[PBE] SiGe (P63mc): theoretical band gap = 0.56 eV [measured: Si0.5Ge0.5 (alloy, amorphous): optical gap 1.43 eV (film, hydrogenated a-Si,Ge:H, about 50 at.% Ge, magnetron sputtered, Tauc plot)]
[PBE] O6Si2Sn (C2): shear modulus (Hill average) = 24.39 GPa, Young's modulus (Hill average) = 57.23 GPa
[r²SCAN] strontium indium arsenide SrIn2As2 (P63/mmc), -2.4% uniaxial strain along [11-20]: lattice constant a = 4.244 Å, lattice constant c = 18.33 Å, density = 5.506 g/cm³, mean distance to the nearest neighbour = 2.788 Å, shortest distance from In to its first shell of neighbours = 2.700 Å, longest distance from In to its first shell of neighbours = 2.791 Å [measured: unstrained SrIn2As2 (hexagonal EuIn2P2 type, P63/mmc): a = 4.222, c = 18.11 Å (single crystal, 200 K, single-crystal X-ray diffraction)]
[RPBE] TiSn3O6 (P4/mmm): hole mass (harmonic mean over directions) = 0.393 m_e
[PET-OMat-S (machine-learned potential)] hafnium cobalt germanide Hf4Co7Ge6 (Im-3m), -2.4% biaxial strain in the (110) plane: energy relative to the unstrained cell = 18.71 meV/atom, mean in-plane stress, positive in tension = -9.013 GPa
[HSE06] ordered W0.5Mo0.5O3, two-dimensional (2D) nanosheet, -2% biaxial strain in its plane: theoretical smallest direct gap = 3.167 eV
[PBE+D3(BJ)] tungsten chromium oxide WCrO6 (Pm): lattice constant a = 3.938 Å, lattice constant b = 6.423 Å, lattice constant c = 5.091 Å, density = 4.607 g/cm³, mean distance to the nearest neighbour = 1.681 Å, β of the conventional cell = 111.7 °
[PBE] C3Si3Sn2Zr2 (R3m): energy of formation = 0.48 eV per atom